Computed values

| Crystal | Symmetry | Case | Theory | Remark | Result | experimental value |
|---|---|---|---|---|---|---|
| Fe$_{2}$Ni$_{4}$LiZnAl$_{4}$ | Pm | - | GGA-PBEsol | - | magnetic moment per atom 0.11 μ_B/atom | - |
| TaNb3AsP3 | Cm | - | GGA-PBEsol | - | formation energy per atom -0.99 eV/atom | - |
| InGaSSe | P3m1 | sheet, 1-layer | PBE+D3(BJ) | - | hole eff. mass (directional harmonic avg.) 0.289 m₀ | - |
| rutile CrO2 | P42/mnm | (100) surface, 4.4 Å film | vdW-DF-cx | - | density of states within about 0.2 eV of the Fermi energy 0.356 states/eV per atom; spin polarization P close to the Fermi level 100 %; highest spin moment of any atom 2.039 μB | - |
| cobalt aluminide (CoAl) | C2/m | (001) face, slab thickness = 15.5 Å | r²SCAN | doubtful | work function Φ 4.50 eV | - |
| Zn2SnSiO6 | P21/c | Ga substituting for Si, 1 in 4 | GGA-PBEsol | - | energy of substitution 4.47 eV | - |
| AuGa | - | (001) film, about 9 Å thick, with zinc in place of the outermost gallium | LDA | doubtful | density of states within about 0.2 eV of the Fermi energy 0.305 states/eV per atom | - |
| zinc-blende ZnTe | - | (110) face, slab thickness = 8.7 Å | GGA-PBE | - | ionization potential (IP) 5.23 eV | ionisation energy 5.76 eV ((110) face) |
| α-silicon nitride | - | O replacing N (site 1 of 4), 1/16 substitution | GGA-PBEsol | - | lattice parameter along the a axis 7.801 Å; lattice parameter c 5.686 Å; doped-site bond distance d$_{avg}$, averaged over the 3 nearest neighbours 1.898 Å; ΔV/V (per-atom volumes) 1.899 % | - |
| boron nitride (BN) | Fmm2 | neutral Li in an interstitial position, nitrogen-rich, 24 atoms/cell | MACE-MPA-0 (machine-learned potential) | doubtful: it includes the strain energy of another functional's geometry | E$_{f}$ 0.61 eV | - |
| SrAgSF | P4/nmm | (100) face, slab thickness = 8.1 Å | r²SCAN | - | surface energy 0.82 J m⁻² | - |
| SrPbHfTiO$_{6}$ | Pmmm | - | GGA-PBEsol | - | m$_{e}$* 0.70 m₀ | - |
| Pb$_{2}$SSe | R$\bar{3}$m | (11$\bar{2}$0) face, slab thickness = 10.8 Å | GGA-PBEsol | doubtful: it includes the strain energy of another functional's geometry | surface energy 0.53 J m⁻² | - |
| SnPtS$_{4}$ | C2/m | sheet, 1-layer | PBE+D3(BJ) | - | formation energy per atom -0.42 eV/atom | - |
| cobalt chloride (CoCl$_{2}$) | P$\bar{3}$m1 | sheet, 2 monolayers | rev-vdW-DF2 | - | electron affinity (EA) 6.28 eV | - |
| HfZrGe$_{2}$O$_{8}$ | I$\bar{4}$m2 | Sb replacing Ge (site 1 of 2), 1/6 substitution | GGA-PBEsol | - | lattice parameter along the a axis 6.721 Å; lattice parameter c 6.386 Å; doped-site bond distance d$_{avg}$, averaged over the 4 nearest neighbours 1.933 Å; ΔV/V (per-atom volumes) 2.285 % | - |
| Fe8PbSbAs2 | I4mm, #107 | - | GGA-PBE | doubtful: it includes the strain energy of another functional's geometry | mixing enthalpy with respect to P4mm Fe$_{4}$SbAs and P4mm Fe$_{4}$PbAs -2.441 meV/atom | - |
| Li2TaNbO6 | R3 | neutral Li vacancy (site 1 of 2), 40-atom cell | r²SCAN | - | average outward displacement of the defect's nearest neighbors 0.112 Å; greatest distance moved by any host atom 0.151 Å | - |
| WMoN2 | P3m1 | S substituting for N (site 3 of 4), 1 in 16 | revPBE | - | density of states within about 0.4 eV of the Fermi energy 0.422 states/eV per atom | - |
| ScS | R-3m | Ti substituting for Sc, under +3% of biaxial strain in the (111) plane, 25% Ti | AM05 | - | density of states within about 0.4 eV of the Fermi energy 0.736 states/eV per atom; spin polarization P close to the Fermi level 16.83 %; total spin magnetic moment of the cell 1.071 μB; highest spin moment of any atom 0.811 μB | - |
| chalcopyrite lithium indium telluride | - | (110) face, slab thickness = 11.5 Å | HSE06@PBE | - | calculated energy gap 2.36 eV | bulk LiInTe2 (tetragonal, I-42d): band gap 1.5 eV (direct) |
| W$_{2}$Si$_{3}$Ge | Amm2 | - | GGA-PBEsol | - | calculated energy gap 0.00 eV | - |
| HfTiSi4 | Amm2 | - | optB88-vdW | - | density of states within about 0.2 eV of the Fermi energy 0.232 states/eV per atom | - |
| InAl3O6 | R3 | neutral O vacancy (4-fold site), 40-atom cell | HSE06@PBE | - | calculated largest E$_{g}$ near the Fermi energy 3.538 eV; calculated electronic gap between occupied and empty levels 3.538 eV | - |
| IrCoCuAl$_{3}$ | P4mm | neutral Cu monovacancy, supercell of 24 atoms | r²SCAN | doubtful | total spin magnetic moment of the cell 2.091 μB | - |
| Ge$_{2}$BiAsTe$_{5}$ | P3m1 | Br replacing Te (next to 3 Bi), x_Br = 20% | rev-vdW-DF2 | - | lattice parameter along the a axis 4.290 Å; lattice parameter c 16.98 Å; doped-site bond distance d$_{avg}$, averaged over the 3 nearest neighbours 3.107 Å; ΔV/V (per-atom volumes) 2.484 % | - |
| hafnium nitride (HfN) | P6$_{3}$/mmc | (10$\bar{1}$0) face, slab thickness = 10.8 Å | LDA | - | density of states within about 0.2 eV of the Fermi energy 0.379 states/eV per atom | - |
| Ca$_{4}$In$_{4}$Sb$_{3}$As | R3m | - | GGA-PBEsol | - | hole eff. mass (directional harmonic avg.) 0.487 m₀; polycrystalline shear modulus in the Voigt-Reuss-Hill approximation 24.24 GPa; VRH-averaged elastic modulus E 60.51 GPa; elastic modulus C$_{11}$ 67.12 GPa; elastic modulus C$_{12}$ 24.24 GPa; elastic modulus C$_{13}$ 26.17 GPa | - |
| wurtzite CdSe | P63mc | (10-10) surface, 11.2 Å film | PBE+D4 | - | surface energy 0.39 J m⁻² | - |
| monoclinic hafnium oxide | P2$_{1}$/c | (001) face, slab thickness = 5.3 Å | HSE06+D3(BJ) | - | ionization potential (IP) 8.10 eV | - |
| Ti3Co3GeSi2 | P31m | - | GGA-PBE | doubtful: the average over energy may be far from the value at the Fermi level itself, and can even change the other way | density of states within about 0.4 eV of the Fermi energy 0.714 states/eV per atom | - |
| Ti$_{4}$InAlC$_{2}$ | P$\bar{6}$m2 | neutral In monovacancy, 32-atom supercell, elemental reference states | PET-OMat-S (machine-learned potential) | - | E$_{f}$ 1.83 eV | - |